formula  space group  case  method  remark  maximum atom-resolved spin moment [μ_B]  measured
BaV2PbO6  P4/mmm  -  DFT-HSE06  -  1.144  -
HoSI  Pmmn  -  DFT-PBEsol  -  3.743  -
trigonal CuSiF6  P-31c  -  r2SCAN+rVV10  -  0.828  -
C10H14N4NiO10  P-1  at 6 GPa  rVV10  -  1.586  -
tetragonal SrMnBi2  I-4m2  at 1.5 GPa  N12  -  3.360  SrMnBi2 (I4/mmm) at ambient pressure: ordered moment 3.75 μB (single crystal, for Mn, 10 K, single-crystal neutron diffraction)
monoclinic Sr2CuP2O8  C2/m  -  HLE17  -  0.583  -
MnZnGa4O8  F-43m  -  DFT-PBEsol  -  4.357  -
CrNiSi  Pnma  spins parallel  DFT-HSE06  -  3.073  -
Sr3CuPtO6  C2/c  -  DFT-r2SCAN  -  0.597  -
rhombohedral La2FeCoO6  R-3  -  BLYP  -  3.546  -
monoclinic MnCl2  P2_1  on the lattice of CrCl2  HISS  -  4.627  -
VTe  Cmcm  +2% biaxial strain in the (001) plane  DFT-HSE06  -  2.400  -
monoclinic AgCrP2S6  P2/c  -1.2% uniaxial strain along [001]  HSE12s  not the ground state  3.112  -
orthorhombic MnGeO2  Cmc2_1  -  LDA+U  -  4.580  -
tetragonal CeAg2In  P4_2/mmc  -  DFT-r2SCAN  -  0.896  CeAg2In (L2_1 (Heusler), Fm-3m): ordered moment 0.97 μB (for Ce, neutron diffraction)
trigonal RuTi2O6  P312  +1.5% biaxial strain in the (0001) plane  HSE03  -  1.457  -